Calculated properties

Task: estimate the DFT (PBEsol) result for Mg3Cd (Fm-3m, cubic).
Answer: formation energy from the elements -0.04 eV per atom
In experiments on Mg3Cd (P63/mmc), the formation enthalpy is -22.6 kJ/mol (298 K).

Q: What does HSE06 hybrid DFT give for Er3InN (Pm-3m, cubic)?
A: The net spin moment is 1.84 μ_B/atom.

Q: What does PET-OMat-S (machine-learned potential) give for MoRuIrO6 (P3m1, trigonal)?
A: The volume per atom is 10.0 Å³ per atom.

Q: What does DFT-LDA give for Ni4MgSb (C2/m)?
A: The formation energy from the elements is -0.08 eV per atom.

Q: What does r2SCAN meta-GGA give for Pt5Au4 (I4/mmm, tetragonal)?
A: The formation energy from the elements is 0.05 eV per atom.

Task: estimate the DFT (PBEsol) result for La2NiGa (P4/mmm, tetragonal).
Answer: stiffness matrix element C13 53.57 GPa, stiffness matrix element C33 78.50 GPa, stiffness matrix element C44 14.11 GPa, orientationally averaged unscreened plasma frequency 3.982 eV, ω_p (basal plane) 3.920 eV and product of resistivity and electron mean free path, averaged over directions 14.26 10⁻¹⁶ Ω m²

Q: What does HSE06 hybrid DFT give for BeZnTe2 (P-4m2, tetragonal)?
A: The computed band gap E_g is 2.55 eV.

Task: estimate the HISS result for NaSeO4 (P-1).
Answer: computed lowest direct band-gap energy E_dir 6.979 eV, Hill shear modulus 15.69 GPa, Young's modulus (Voigt–Reuss–Hill average) 40.06 GPa, ν (Hill average) 0.276, longitudinal sound velocity v_l (polycrystalline) 3.976 km/s and polycrystalline transverse sound velocity 2.210 km/s

Q: What does r2SCAN meta-GGA give for Ti2VAu (Ama2, orthorhombic) (remark: doubtful: the average over energy may be far from the value at the Fermi level itself, and can even change the other way)?
A: The D(E) averaged from about 0.2 eV below to about 0.2 eV above E_F is 0.788 states/eV per atom.

Q: What does DFT (PBEsol) give for Ta2Nb4C3N3 (P3m1, trigonal)?
A: The stiffness matrix element C33 is 644.8 GPa, the stiffness matrix element C44 is 127.4 GPa, the ν (Hill average) is 0.281, the longitudinal sound velocity v_l (polycrystalline) is 7.293 km/s, the polycrystalline transverse sound velocity is 4.028 km/s and the Θ_D (elastic) is 606.6 K.

Task: estimate the BEEF-vdW result for Ni5AlAs (P4/mmm, tetragonal).
Answer: formation energy from the elements -0.36 eV per atom

Task: estimate the r2SCAN+D3(BJ) result for HfSnS4 (P3m1, trigonal) (remark: without LO-TO splitting).
Answer: highest optical phonon frequency at Γ 360 1/cm

Q: What does DFT (PBEsol) give for LiGaS2 (I-42d, tetragonal)?
A: The formation energy from the elements is -1.04 eV per atom.

Task: estimate the PBEsol+DMFT result for Pd3MgO6 (Cmmm, orthorhombic).
Answer: highest long-lived on-site d-electron moment in the paramagnetic (PM) phase 0.000 μB

Task: estimate the DFT (PBEsol) result for SnGe4 (R3m, rhombohedral) (P = 1.5 GPa).
Answer: softest optical mode frequency at q = 0 (negative if unstable) 35.00 1/cm

Task: estimate the r2SCAN meta-GGA result for Sc5Al3N8 (R-3m, rhombohedral).
Answer: electron effective mass m* 0.36 m₀

Q: What does DFT (PBEsol) give for VNbWP3 (R3, rhombohedral)?
A: The D(E) averaged from about 0.4 eV below to about 0.4 eV above E_F is 0.436 states/eV per atom and the highest phonon frequency at q = 0 for the cell used in the calculation is 450.8 1/cm.

Task: estimate the vdW-DF-cx result for Sc2AsPSe6Te2 (P1, triclinic).
Answer: computed lowest direct band-gap energy E_dir 0.467 eV

Task: estimate the DFT (PBEsol) result for Al4In3Ga (P4/mmm, tetragonal).
Answer: volume per atom 20.1 Å³ per atom

Q: What does HISS give for TaNi6Sn (P4/mmm, tetragonal) (lattice fixed to that of TaPt6Sn)?
A: The D(E) averaged from about 0.2 eV below to about 0.2 eV above E_F is 0.510 states/eV per atom.

Task: estimate the ωB97X result for InGa3O6 (R-3).
Answer: computed lowest direct band-gap energy E_dir 9.016 eV
Measurements on In0.5Ga1.5O3 (alloy, monoclinic beta-Ga2O3 type (dominant), C2/m) find a band gap of 4.55 eV (film).

Q: What does DFT (PBEsol) give for BeZn4SeTe4 (Imm2, orthorhombic)?
A: The computed band gap E_g is 1.35 eV.

Q: What does WC give for AgCuSn2 (P4/mmm, tetragonal) (remark: without LO-TO splitting)?
A: The highest optical phonon frequency at Γ is 135 1/cm.

Task: estimate the r2SCAN+D3(BJ)-ATM result for CaY2Cu2Au (I4mm, tetragonal).
Answer: volume per atom 21.7 Å³ per atom